First-principles data

Crystal & Symmetry & Case & expt. & Theory & Calculated band gap [eV] \\
\hline
PbLaAgSeTe$_{2}$ & Cmcm, orthorhombic & - & - & HSE06 & 1.62 \\
ordered Cs$_{0.5}$Rb$_{0.5}$H$_{2}$N & Pm, monoclinic & - & - & DD-r2SCANH & 5.23 \\
Ca$_{2}$SnO$_{4}$ & Pbam, orthorhombic & - & band gap 5.05 eV & DD-RSH-CAM & 5.94 \\
BaAg$_{2}$SnS$_{2}$Se$_{2}$ & C2, monoclinic & -1% biaxial strain in the (001) plane & - & WC & 0.15 \\
Al$_{2}$S$_{3}$ & I4$_{1}$md, tetragonal & - & Al2S3 (P61): band gap 4.1 eV & LDA & 2.86 \\
Na$_{3}$PS$_{4}$ & Pmn2$_{1}$, orthorhombic & - & Na3PS4 (P-421c): band gap 4.05 eV (powder, UV-vis diffuse reflectance) & r²SCAN & 3.28 \\
Y3TiN4 & Cmmm & on the lattice of Y3ZrN4 & - & rev-vdW-DF2 & 0.00 \\
Cu7Al & Fm-3m & on the lattice of Rh7Al & - & HSE06 & 0.00 \\
NiPt2Cu & Pmmm & - & - & GGA-PBEsol & 0.00 \\
ordered MgSe$_{0.5}$Te$_{0.5}$ & I-42d, tetragonal & - & - & GW (G0W0@r2SCAN) & 3.96 \\
SrCa$_{2}$S$_{3}$ & P-3m1, trigonal & on the lattice of SrCa2Se3 & - & HSE06 & 3.63 \\
L12 Pt$_{3}$In & Pm-3m, cubic & +2.4% uniaxial strain along [001] & unstrained Pt3In (Cu3Au type, Pm-3m): band gap 0 eV (a metal, no gap) & HSE06 & 0.00 \\